HSE06@PBE predicts that the (11-20) surface of MgZnTe2 in R3m (6.6 Å film) has a computed smallest direct gap of 2.766 eV.
Experiment gives GaAlO3 (alloy, R-3c) a band gap of 6.45 eV (film, XPS energy-loss onset). DFT (r2SCAN) gives a (0001) slab of GaAlO3 in R-3 (17.9 Å film) a computed smallest direct gap of 4.215 eV.
GLLB-SC gives a 2D sheet of ordered Sn0.5Ge0.5S0.5Se0.5 in P21/m (1 layer) a computed smallest direct gap of 1.984 eV.
HSE06@PBE predicts that a (11-20) slab of ordered Sn0.5Ge0.5S0.5Te0.5 in R3m (8.3 Å film) has a computed smallest direct gap of 1.190 eV.
In experiments on bulk GaP (zincblende, F-43m), the smallest direct gap is 2.78 eV (300 K, at zone centre). DFT (LDA) predicts that the (0001) surface of GaP in R-3m (6.4 Å film) has a computed smallest direct gap of 1.959 eV.
HSE06@PBE predicts that a sheet of In2PBr in Pmn21 (2 layers) (remark: doubtful: the k-points may have missed a band edge, or a crossing of bands) has a computed smallest direct gap of 1.678 eV.
Experimentally, bulk Sb2Se3 (orthorhombic, Pnma) has a smallest direct gap of 1.17 eV (298 K). HSE06@PBE predicts that a 2D sheet of Sb2Se3 in Pnma (2 layers) has a computed smallest direct gap of 1.351 eV.
DFT (PBEsol) predicts that LuInO3 in R-3 has a computed smallest direct gap of 2.684 eV.